{"compound": "Ti5HfN6", "space_group": "P-6m2, hexagonal", "method": "PW91", "electronic density of states near the Fermi level (within about 0.4 eV) [states/eV per atom]": 0.381}
{"compound": "gamma-nickel", "method": "r²SCAN", "elastic-constant Debye temperature TD [K]": 521.2, "experiment": "Debye temperature 450 K (calorimetric, low-temperature limit)"}
{"compound": "Sn2SSe", "system": "two-dimensional crystal", "method": "LDA", "electron affinity (EA) [eV]": 3.63}
{"compound": "AuSbS2", "space_group": "R-3m, rhombohedral", "method": "PBE", "electronic density of states near the Fermi level (within about 0.2 eV) [states/eV per atom]": 0.291, "Fermi-surface average of vF [10⁵ m/s]": 7.126}
{"compound": "NiPt2Ru", "space_group": "P4/mmm, tetragonal", "system": "-3.6% uniaxial strain along [110], other dimensions held", "method": "PBE", "remark": "without LO-TO splitting", "highest-frequency Γ mode without LO–TO splitting [cm^-1]": 232}
{"compound": "rutile tin dioxide", "space_group": "P4_2/mnm, tetragonal", "method": "PBEsol", "lowest optical-branch frequency at the BZ center (negative for an imaginary mode) [cm^-1]": 103.2}
{"compound": "lutetium scandate", "space_group": "P3m1, trigonal", "method": "LDA", "hole conductivity effective mass (directional harmonic mean) [m₀]": 0.859}
{"compound": "BiPrSe2Cl2", "space_group": "P4mm, tetragonal", "method": "SevenNet-0+D3(BJ) (machine-learned potential)", "lowest optical-branch frequency at the BZ center (negative for an imaginary mode) [cm^-1]": -57.20}
{"compound": "Ga2InAs3", "space_group": "I-4m2, tetragonal", "method": "PET-OMat-S (machine-learned potential)", "single-crystal elastic constant C44 [GPa]": 39.97, "isotropic Poisson ratio (VRH)": 0.262, "Vickers hardness (empirical model) [GPa]": 4.703, "longitudinal wave speed cL in a polycrystal [km/s]": 4.330, "transverse acoustic velocity vT in polycrystalline form [km/s]": 2.458, "elastic-constant Debye temperature TD [K]": 275.6}
{"compound": "In4Se3S", "space_group": "P-3m1, trigonal", "system": "P-3m1 order with 0% unlike pairs", "method": "PBE0@PBE", "computed E_gap [eV]": 1.72}
{"compound": "GeScInSe4", "space_group": "I-4m2, tetragonal", "method": "MACE-MPA-0 (machine-learned potential)", "lowest optical-branch frequency at the BZ center (negative for an imaginary mode) [cm^-1]": -55.23}
{"compound": "GaRhLi2", "space_group": "F-43m, cubic", "method": "PBEsol", "atomic volume [Å^3/atom]": 12.9, "experiment": "volume 13.72 Å³/atom (diffraction)"}